At the HSE06 hybrid DFT level, MgTe in R3m shows a mean atomic volume of 34 A^3/atom. Experiment gives MgTe (P63mc) a volume of 33.00 Å³/atom (diffraction).
According to MACE-MPA-0 (machine-learned potential), SrPd5Ge2 in Immm has a mean atomic volume of 18 A^3/atom.
According to r²SCAN-L, IrCu in I41/amd has a mean atomic volume of 13 A^3/atom.
At the MACE-MPA-0 (machine-learned potential) level, W2MoPt in R-3m shows a mean atomic volume of 16 A^3/atom.
At the DFT (PBEsol) level, Y3Cu2Au in P4/mmm shows a mean atomic volume of 21 A^3/atom.
At the DFT (PBEsol) level, LaIrRhPt3 in Imma shows a mean atomic volume of 18 A^3/atom.
According to DFT (PBEsol), Y2SbTe in Imma has a mean atomic volume of 28 A^3/atom.
According to BEEF-vdW, KCdN3O6 in R3 has a mean atomic volume of 15 A^3/atom. In the lab, it shows a volume of 13.80 Å³/atom (diffraction).
According to DFT (PBEsol), TaTi3Co12 in Immm (3 GPa) has a mean atomic volume of 11 A^3/atom.
According to r2SCAN meta-GGA, Ti3ZrO8 in P-42m has a mean atomic volume of 10 A^3/atom.
At the r²SCAN+D3(BJ) level, ZrTiTe4 in P2/m (+1.2% biaxial strain in the (100) plane) shows a mean atomic volume of 29 A^3/atom.
At the PET-OMat-S (machine-learned potential) level, Ba2LaCoO6 in Fm-3m (+1% (001) biaxial strain) shows a mean atomic volume of 15 A^3/atom.